Calculated properties

[PBE] Hf2N2O (I4/mmm): calculated band gap = 2.06 eV
[HSE06@PBE] W2Mo2S7Te (P3m1): calculated band gap = 0.81 eV
[PBE0] Pb2GeSe3 (P-3m1), +1% biaxial strain parallel to (10-10): calculated band gap = 0.00 eV
[B3LYP] Si5Ge3 (P-43m), -3% (110) biaxial strain, out-of-plane dimension fixed: calculated band gap = 1.30 eV
[LDA] HfW2N3 (P-3m1), using the HfNb2N3 cell parameters: calculated band gap = 0.00 eV
[LDA] BaSnO2S (P4/mmm), P = 1.5 GPa: calculated band gap = 0.00 eV
[r2SCAN+D3(BJ)] ZrBr4 (P2/c): calculated band gap = 3.13 eV
[HSE06] lanthanum scandium oxide (LaScO3) (P3m1): calculated band gap = 5.09 eV [experiment: LaScO3 (Pnma): band gap = 6.0 eV (onset of optical conductivity)]
[LDA] Ge3Si3N8 (R3): calculated band gap = 2.93 eV
[HSE06@PBE] WMoO6 (P4/nmm), P = 2.5 GPa: calculated band gap = 1.81 eV
[GW (G₀W₀@PBE)] In2AsP (P-4m2): calculated band gap = 0.60 eV
[GW (G₀W₀@PBE)] tetragonal PbTiO3 (P4mm): calculated band gap = 3.53 eV
[GW (G₀W₀@PBEsol)] AlB3N4 (Pm): calculated band gap = 4.23 eV
[PBE0@PBE] SrPbHf2O6 (Pmm2): calculated band gap = 5.60 eV
[WC] rubidium niobate (RbNbO3) (Amm2), using the KNbO3 cell parameters: calculated band gap = 1.91 eV
[GW (G₀W₀@PBE)] 6H-SiC (P63mc): calculated band gap = 2.86 eV [experiment: band gap = 3.0 eV (6H, 300 K)]
[PBE] MgZn5O6 (Cm), ε_[001] = +1.2%, uniaxial: calculated band gap = 1.05 eV
[vdW-DF-cx] BaSrZr2O6 (P4/mmm): calculated band gap = 3.18 eV
[HSE06] SbGa2AlP4 (P-4m2): calculated band gap = 0.00 eV
[HSE06@PBE] GaAl3N4 (P3m1), -1% biaxial strain parallel to (0001): calculated band gap = 4.76 eV [experiment: Al0.75Ga0.25N (alloy, wurtzite, P63mc): band gap = 5.25 eV (film, 300 K, deep-UV photoluminescence)]
[LDA] Zr4Cr3N7 (C2/m), ε_[100] = -1%, uniaxial: calculated band gap = 0.00 eV
[PBEsol] NiZnPCl, sheet: calculated band gap = 0.00 eV
[PBE0@PBE] α-Ga2O3 (R-3c): calculated band gap = 5.13 eV [experiment: band gap = 5.1 eV (α, corundum)]
[LDA] SbB2N3 (P-3m1): calculated band gap = 0.36 eV
[PBEsol] titanium(IV) oxide (TiO2) (Pca21), using the HfO2 cell parameters: calculated band gap = 1.84 eV [experiment: unstrained TiO2 (anatase, I41/amd): band gap = 3.2 eV (bulk value)]
[PBEsol] PbZn3Te4 (P3m1): calculated band gap = 0.73 eV
[PBEsol] lead zirconate titanate 50/50 (Pb2ZrTiO6) (P4/mmm), using the Ca2ZrTiO6 cell parameters: calculated band gap = 1.62 eV
[r²SCAN] wurtzite beryllium monoxide, uniaxial [0001] strain of +1.6%, laterally clamped: calculated band gap = 8.31 eV [experiment: unstrained BeO (wurtzite, P63mc): band gap = 10.6 eV]
[PBE+D3(BJ)] Ti2Cl3Br3 (Pm): calculated band gap = 0.00 eV
[HSE06@PBE] Cs2NaI3 (P-3m1): calculated band gap = 4.59 eV
[PBEsol] hexagonal cadmium(II) selenide: calculated band gap = 0.53 eV [experiment: band gap = 1.74 eV (hexagonal)]
[PBE0@PBE] GeSi2N4 (P21/m): calculated band gap = 5.73 eV